DFT results

Within DD-r²SCANH, monoclinic Rb2Li2ThO4 (C2/m) is found to have a computed band gap of 5.85 eV.
As measured, WS2 (P63/mmc) at ambient pressure has a band gap of 1.4 eV (indirect, bulk). 2H-tungsten disulfide (P63/mmc) (P = 3 GPa) was studied in GFN1-xTB (tight binding), where its computed band gap equals 1.67 eV.
monoclinic In2Ga2SSe3 (Pm) was studied in LDA (VWN), where its computed band gap equals 0.51 eV.
Cu2ZnSiSSe3 (Cm) (-0.8% biaxial strain in the (001) plane) was studied in HSE, where its computed band gap equals 1.84 eV.
Within HSE03, tetragonal Ca2Sn2AsP (P4mm) is found to have a computed band gap of 0.00 eV.
Measurements on unstrained Zr3Au (Pm-3n) find a band gap of 0 eV (a metal, no gap). Within GGA-PBEsol, tetragonal Zr3Au (P4/mmm) (lattice fixed to that of Nb3Au) is found to have a computed band gap of 0.00 eV.
Within evGW0@r²SCAN, tetragonal TiSiC2 (P-4m2) (+2% uniaxial deformation along [001]) is found to have a computed band gap of 0.89 eV.
tetragonal ferric arsenate (I41md) was studied in HSE (remark: doubtful: the run may have ended in a false, metastable or unconverged electronic or spin state), where its computed band gap equals 3.02 eV.